At the DFT (PBEsol) level, 2H-SiC (P63mc) (+0.8% biaxial strain in the (10-10) plane) shows a m<sub>h</sub>* (harmonic average over directions) of 0.678 m_0, a strain-induced change in total energy of 1.883 meV per atom and a direction-averaged in-plane stress σ<sub>ip</sub> (positive for tension) of 4.310 GPa. Experiment gives unstrained SiC (α, hexagonal, P63mc) a hole mass of 1 m_e.

According to DFT-LDA, Al<sub>4</sub>Se<sub>3</sub>S (P3m1) has a cell volume per atom of 23 Å³ per atom.

According to DFT (PBE), BaPt<sub>5</sub> (P6/mmm) (-1% biaxial strain parallel to (0001)) has a cell volume per atom of 20 Å³ per atom.

According to HSE06@PBE, 2H-WSSe (P63mc) (+2% biaxial strain in the (0001) plane) has a calculated smallest valence-to-conduction band gap at the same k-point of 1.946 eV. Measurements on WSSe (alloy, P63/mmc) find an optical gap of 1.77 eV (1 layer, micro-photoluminescence peak).

At the PW91 level, Cs2S3 (Cmc21) shows a cell volume per atom of 36 Å³ per atom. In the lab, it shows a volume of 34.21 Å³/atom (diffraction).

According to PBE+D3(BJ), Ta<sub>2</sub>WMoSe<sub>8</sub> (P3m1) (+1.5% strain applied along the [11-20] axis) has a cell volume per atom of 21 Å³ per atom.

At the RPBE level, KNaI<sub>2</sub> (R-3m) shows a m<sub>h</sub>* (harmonic average over directions) of 1.228 m_0.

At the DFT-LDA level, cubic potassium tantalate (starting from the P4/mbm structure) shows a cell volume per atom of 12 Å³ per atom. In the lab, KTaO3 (Pm-3m) shows a volume of 12.69 Å³/atom (298 K, diffraction).